Computed values

DFT (r2SCAN) run on Cu2Pd3W (No. 123), -1% (001) biaxial strain finished: mean atomic volume = 13.8 Å3/atom
HISS run on SC16 GaAs, under uniaxial strain of -1% in the [110] direction finished: mean atomic volume = 20.6 Å3/atom; vs experimental value: unstrained GaAs (F-43m): volume 22.59 Å³/atom (diffraction)
PET-OMat-S (machine-learned potential) run on MoW4N5 (No. 187), -1% (11-20) biaxial strain finished: mean atomic volume = 10.2 Å3/atom
hybrid DFT (HSE06) run on Bi2AgCa (No. 129) finished: mean atomic volume = 27.2 Å3/atom